Calculated properties

Cs2Sr2PBi (P4mm) by r2SCAN -> calculated energy gap 1.4 eV
B4 magnesium oxide by PBEsol -> highest Γ-point phonon frequency of the simulation cell 556.6 1/cm
Ru3Ta2Zr (P4/mmm) by r2SCAN+SOC -> density of electronic states g(E) within roughly 0.2 eV on either side of the Fermi level 0.755 states/eV per atom
Bi2S6Sr (P-31m), uniaxially strained by -1% along [1-100] by r2SCAN -> calculated energy gap 0.2 eV
Ca6S5Se (C2/m), P = 4 GPa by r2SCAN -> mean atomic volume 22 Å3/atom
BeCd2S3 (P-3m1) by LDA+U (remark: without LO-TO splitting) -> highest optical phonon frequency at Γ 394 1/cm
Pt3Zr5 (P-4m2) by PBEsol -> softest optical mode frequency at q = 0 (negative if unstable) 76.01 1/cm
HgPb2Se4Sn (P2/m) by HISS -> mean atomic volume 27 Å3/atom
wolframite-type gallium tantalate by PBEsol -> static dielectric constant 23
magnesium orthosilicate (Mg2SiO4) (Cmc21), P = 10 GPa by r2SCAN -> mean atomic volume 8 Å3/atom; vs experiment: Mg2SiO4 (Pnma) at ambient pressure: volume 10.37 Å³/atom (295 K, diffraction)
AlIr (Pm) by r2SCAN -> e-ph coupling constant 0.374, electronic MFP λe (T = 300 K) 6.704 nm
CaAlNi4 (F-43m), on the lattice of CaMgNi4 by HSEsol (remark: without LO-TO splitting) -> highest optical phonon frequency at Γ 310 1/cm
monoclinic InSe (C2/m) by B1WC -> calculated direct band gap 2.026 eV; vs experiment: InSe (rhombohedral, R3m): smallest direct gap 1.35 eV
wurtzite GaP (P63mc) by PBEsol+D4 (remark: without LO-TO splitting) -> highest optical phonon frequency at Γ 377 1/cm; vs experiment: GaP (F-43m): highest zone-centre phonon 364.2 cm⁻¹ (far-infrared ellipsometry)
TeO3 (R-3c), +1.6% biaxial strain in the (10-10) plane by r2SCAN -> static dielectric constant 13
silver aluminate (AgAlO2) (P3m1) by r2SCAN+D3(BJ) -> heat of formation -2.1 eV/atom